[PET-OMat-S (machine-learned potential)] Ag4Zn2Al (space group Cmmm): cell volume per atom = 18 Å³ per atom
[OFR2] Pt2Pd (space group Fmmm): cell volume per atom = 15 Å³ per atom
[hybrid DFT (HSE06)] NbLi₃Se₂Te₂ (space group Cmm2, #35): cell volume per atom = 34 Å³ per atom
[hybrid DFT (HSE06)] ScTiN2 (space group R-3m): cell volume per atom = 10 Å³ per atom
[MACE-MPA-0 (machine-learned potential)] Cu2Ge2STe3 (space group R3m): cell volume per atom = 22 Å³ per atom
[DFT (r2SCAN)] ordered Si₀.₅Ge₀.₅ (space group P-4m2, #115), uniaxial strain ε = +3% along [100]: cell volume per atom = 22 Å³ per atom
[PET-OMat-S (machine-learned potential)] In₂AgCa₃ (space group P4/mmm, #123): cell volume per atom = 28 Å³ per atom
[rMS-RPBEl] MgAgAs-type PtTiGe, uniaxial strain ε = +2% along [111]: cell volume per atom = 18 Å³ per atom
[r2SCAN+D3(BJ)-ATM] VZr₃N₄ (space group Pmm2, #25): cell volume per atom = 11 Å³ per atom
[DFT-PBEsol] FePtNi2 (space group F222): cell volume per atom = 12 Å³ per atom
[DFT-PBEsol] Ag₂Pt₅Pd (space group Immm, #71), uniaxial strain ε = +1.6% along [001]: cell volume per atom = 15 Å³ per atom
[sX-LDA] YSc2InN4 (space group Cmmm), +1% biaxial strain in the (001) plane: cell volume per atom = 12 Å³ per atom
[SCAN+rVV10] Ti3Te (space group Pm-3n): cell volume per atom = 17 Å³ per atom
[DFT-PBEsol] SnPt₂Rh (space group P4/mmm, #123): cell volume per atom = 16 Å³ per atom
[BEEF-vdW] Ba3Sr (space group Pm-3m): cell volume per atom = 62 Å³ per atom
[DFT-PBEsol] Ti₃Sb (space group Pm-3m, #221): cell volume per atom = 17 Å³ per atom [observed: Ti3Sb (Pm-3n): volume = 17.76 Å³/atom (diffraction)]